With DFT-PBEsol, we obtain for CaAl2 (space group I41/amd) a mean atomic volume of 20.9 Å³/atom. Experiment gives CaAl2 (Fd-3m) a volume of 21.49 Å³/atom (diffraction).
Calculations on Ge substituting for P (next to 1 Ga and 3 In) in InGaP2 (space group R3m) (25% Ge) with r²SCAN+D3(BJ) (remark: doubtful) yield a total spin moment per cell of 0.306 Bohr magnetons and a maximum site-projected spin moment of 0.124 Bohr magnetons.
With DFT-PBEsol, we obtain for Zr2Ir (101) (space group I4/mcm) (t_film = 4.3 Å) an average DOS within approximately ±0.2 eV of the Fermi level of 1.197 states/eV per atom.
With rev-vdW-DF2, we obtain for GaAlNAs (space group P3m1) an average DOS within approximately ±0.4 eV of the Fermi level of 0.091 states/eV per atom.
Calculations on a neutral Sn vacancy (site 3 of 4) in CaPbSn2 (space group P2/m) (24-atom cell) with DFT-PBE yield an average DOS within approximately ±0.4 eV of the Fermi level of 0.505 states/eV per atom.
Calculations on a two-dimensional (2D) nanosheet of MoReS2Te2 (space group Cm) (2 monolayers) with vdW-DF-cx (remark: doubtful) yield an electron work function of 3.84 eV.
Calculations on VN (space group P63mc) with PET-OMat-S (machine-learned potential) yield a ΔH_f of -0.85 eV atom⁻¹. When VN (Fm-3m) is measured, the formation enthalpy is -52 kcal/mol (298 K).
With PET-OMat-S (machine-learned potential), we obtain for PtCuAl4 (110) (space group Cmme) (t_film = 4.5 Å) a surface energy σ of 1.06 J/m^2.
Calculations on ordered Ga0.5Al0.5As0.5P0.5 (space group I212121) with DFT-PBE yield a P–neighbour distance averaged over the 4 closest atoms of 2.393 Å.
With DFT-PBE, we obtain for CuPt-ordered In0.5Al0.5P (11-20) (t_film = 8.1 Å) a surface energy σ of 0.66 J/m^2.
With DFT-PBE, we obtain for a neutral Va(As) center in ordered GaP0.5As0.5 (space group P3m1) (cell size N_atoms = 36) (remark: doubtful) a total spin moment per cell of 0.215 Bohr magnetons and a maximum site-projected spin moment of 0.030 Bohr magnetons.
With DFT (LDA), we obtain for CuPt-ordered InAs0.5Sb0.5 (11-20) (t_film = 4.4 Å) a valence band maximum below the vacuum level of 5.11 eV.
With DFT-PBE, we obtain for L12 Pd3Sn (111) (space group Pm-3m) (t_film = 6.9 Å) an electron work function of 4.75 eV.
Calculations on layered hexagonal AlN (11-20) (space group P63/mmc) (t_film = 8.3 Å) with DFT-PBE yield a valence band maximum below the vacuum level of 4.75 eV. When AlN (P63mc) is measured, the ionisation energy is 9.5 eV (air-exposed epitaxial film, unchanged after sputter and anneal, synchrotron ARUPS).
Calculations on ordered In0.5Ga0.5AlO3 (space group Cm) with SevenNet-0 (machine-learned potential) yield an incompressibility of 148 GPa.
With DFT (r2SCAN), we obtain for a Pb(Ge) center (next to 6 Ni and 2 Si) in PdNi7Ge4Si4 (space group Pm) (x_Pb = 25%) a length of lattice vector a of 5.453 Å, a cell parameter along the b axis of 6.764 Å, a unit cell dimension c of 5.919 Å, a mean dopant–neighbour distance over the 8 closest atoms of 2.684 Å and a ΔV_atom/V_atom of 5.095 %.